Simulation summary

| compound | symmetry | case | method | remark | result | measured |
|---|---|---|---|---|---|---|
| Sn3Si13 | No. 8 | neutral Sn_Si defect (site 3 of 13), in the tin-rich limit, using a cell of 48 atoms | hybrid DFT (HSE06) | doubtful: it includes the strain energy of another functional's geometry | E_form 0.2 eV | - |
| MnIn | No. 123 | - | HISS | doubtful | VRH shear modulus G 29.67 GPa; E_Hill 76.16 GPa; C11 99.39 GPa; C12 40.67 GPa; C13 35.61 GPa; C33 104.6 GPa | - |
| GdCuO3(100) surface | No. 62 | 6.2-Å-thick slab | DFT (PBEsol) | - | total magnetic moment per atom 1.4 Bohr magnetons per atom | - |
| paramelaconite (Cu4O3) | - | - | EV93 | - | average DOS within approximately ±0.4 eV of the Fermi level 0.384 states/eV per atom; near-E_F spin polarization 11.07 %; largest single-site spin moment (m_max) 0.381 Bohr magnetons | ordered moment 0.46 μB (for Cu, on Cu²⁺, the only magnetic site, by neutron diffraction, on a natural single crystal) |
| LiCdPSe4 | I-4 | (100) surface, 15.4 Å film | hybrid DFT (HSE06) | - | calculated E_g 2.9 eV | - |
| In3GaPSb3 | R3m | neutral Sb vacancy (next to 1 Ga and 3 In), 32-atom cell, from the pure elements | DFT (PBEsol) | - | E_form 1.8 eV | - |
| Ca3Pt2Rh2Ge4 | No. 71 | neutral Rh_Ge defect (3-fold site), simulation box of 33 atoms | HSE12s | - | average DOS within approximately ±0.4 eV of the Fermi level 0.332 states/eV per atom | - |
| TaWMo3(010) surface | No. 8 | 4.5-Å-thick slab | DFT (r2SCAN) | - | average DOS within approximately ±0.2 eV of the Fermi level 1.118 states/eV per atom | - |
| MgZr4Zn | No. 123 | Hf_Zr defect (next to 4 Mg and 8 Zr), 1-in-16 replacement | OFR2 | doubtful: it includes the strain energy of another functional's geometry | substitution energy E_sub 0.1 eV | - |
| Sc6GeTe4S | No. 12 | - | r²SCAN+SOC | doubtful: it includes the strain energy of another functional's geometry | ΔE_mix vs. C2/m Sc6GeS5 and C2/m Sc6GeTe5 32.38 meV atom⁻¹ | - |
| Ni3Sn-type Ni3In(10-10) surface | - | 4.6-Å-thick slab | DFT (PBEsol) | - | average nearest-neighbour interatomic distance 2.392 Å; separation of the film's two opposite outermost atomic planes 3.241 Å; smallest interatomic separation 2.321 Å | - |
| InAl4AsSb4(11-20) surface | No. 160 | 4.3-Å-thick slab | hybrid DFT (HSE06) | - | calculated E_g (direct) 2.188 eV | - |